Simulation summary

Q: What does r2SCANh give for Ge1 Ru4 Si3 (R3)?
A: The calculated maximum bandgap in the neighbourhood of the Fermi energy is 0.806 eV and the calculated gap between the highest occupied and lowest unoccupied levels is 0.806 eV.

Task: estimate the PBE+D3(BJ) result for a neutral Li interstitial in InGaS2 (P-6m2) (32-atom cell).
Answer: calculated maximum bandgap in the neighbourhood of the Fermi energy 1.034 eV and calculated gap between the highest occupied and lowest unoccupied levels 0.000 eV

Measurements on Si0.7Ge0.3 (alloy, amorphous) find an optical gap of 1.5 eV (film, hydrogenated (a-SiGe:H), Tauc plot).
Q: What does PBE give for substitutional gallium on the silicon site (GaSi) (site 5 of 7) in Ge3 Si7 (Cm) (1/21 substitution)?
A: The calculated maximum bandgap in the neighbourhood of the Fermi energy is 0.353 eV and the calculated gap between the highest occupied and lowest unoccupied levels is 0.000 eV.

Q: What does RPBE give for a neutral vacancy on the rubidium sublattice (VRb) in Mn1 Rb2 Te2 (C2/c) (30-site supercell)?
A: The calculated maximum bandgap in the neighbourhood of the Fermi energy is 0.920 eV and the calculated gap between the highest occupied and lowest unoccupied levels is 0.000 eV.

Experiment gives undoped Sb2Te3 (rhombohedral, R-3m) a band gap of 0.3 eV.
Task: estimate the PBE+D3 result for substitutional magnesium on the antimony site (MgSb) in rhombohedral Sb2Te3 (R-3m) (7.14% Mg doping).
Answer: calculated maximum bandgap in the neighbourhood of the Fermi energy 0.204 eV and calculated gap between the highest occupied and lowest unoccupied levels 0.000 eV

Q: What does vdW-DF-cx give for Nb substituting for Zr (site 1 of 2) in HfZr3O8 (P-42m) (1 in 6)?
A: The calculated maximum bandgap in the neighbourhood of the Fermi energy is 3.129 eV and the calculated gap between the highest occupied and lowest unoccupied levels is 0.057 eV.

Q: What does HSE06+D3(BJ) give for a neutral vacancy on the phosphorus sublattice (VP) in Al2 As1 P1 (R3m) (28-site supercell)?
A: The calculated maximum bandgap in the neighbourhood of the Fermi energy is 1.300 eV, the calculated gap between the highest occupied and lowest unoccupied levels is 0.000 eV, the cell spin magnetic moment is 1 μB and the highest spin moment of any atom is 0.058 μB.

Q: What does PBE0 give for substitutional silicon on the nitrogen site (SiN) (next to 3 Al and 1 Sc) in Al1 N2 Sc1 (R3m) (1/14 substitution) (remark: doubtful)?
A: The calculated maximum bandgap in the neighbourhood of the Fermi energy is 2.137 eV.

In the lab, AlF3 (R-3c) shows a band gap of 11.0 eV (approximate value).
Task: estimate the r2SCAN0 result for α-AlF3 (R-3c).
Answer: calculated maximum bandgap in the neighbourhood of the Fermi energy 11.61 eV and calculated gap between the highest occupied and lowest unoccupied levels 11.61 eV

Q: What does PBEsol give for substitutional cadmium on the zinc site (CdZn) in O3 Si1 Zn1 (R32) (1/8 substitution)?
A: The calculated maximum bandgap in the neighbourhood of the Fermi energy is 2.881 eV and the calculated gap between the highest occupied and lowest unoccupied levels is 2.881 eV.

Task: estimate the HSE06 result for Al5 As4 P1 (P1).
Answer: calculated maximum bandgap in the neighbourhood of the Fermi energy 2.113 eV and calculated gap between the highest occupied and lowest unoccupied levels 2.113 eV

Experiment gives C2 K2 Pd1 (P-3m1) an optical gap of 2.55 eV (at the absorption edge's inflection point, at an unstated temperature, by diffuse reflectance, on a powder).
Q: What does HSE06@PBE give for a neutral vacancy on the palladium sublattice (VPd) in C2 K2 Pd1 (P-3m1) (30-site supercell)?
A: The calculated maximum bandgap in the neighbourhood of the Fermi energy is 2.578 eV and the calculated gap between the highest occupied and lowest unoccupied levels is 2.578 eV.

Task: estimate the PBE+D3(BJ) result for substitutional vanadium on the molybdenum site in Mo1 S1 Se3 W1 (P3m1) (1/4 substitution).
Answer: calculated maximum bandgap in the neighbourhood of the Fermi energy 0.574 eV and calculated gap between the highest occupied and lowest unoccupied levels 0.000 eV

In experiments on CoTiO3 (R-3), the band gap is 2.2 eV.
Task: estimate the r2SCAN result for ilmenite CoTiO3 (remark: doubtful).
Answer: calculated maximum bandgap in the neighbourhood of the Fermi energy 0.995 eV

Task: estimate the vdW-DF-C09 result for a neutral vacancy on the lithium sublattice (VLi) (site 2 of 2) in Li2 Nb1 O6 Ta1 (R3) (40-site supercell).
Answer: calculated maximum bandgap in the neighbourhood of the Fermi energy 3.137 eV and calculated gap between the highest occupied and lowest unoccupied levels 0.000 eV

Q: What does HSEsol give for a neutral vacancy on the oxygen sublattice (VO) (next to 1 Ge, 1 Si and 1 Sn) in Ge2 O8 Si1 Sn1 (Cmm2) (24-site supercell)?
A: The calculated maximum bandgap in the neighbourhood of the Fermi energy is 2.579 eV and the calculated gap between the highest occupied and lowest unoccupied levels is 2.579 eV.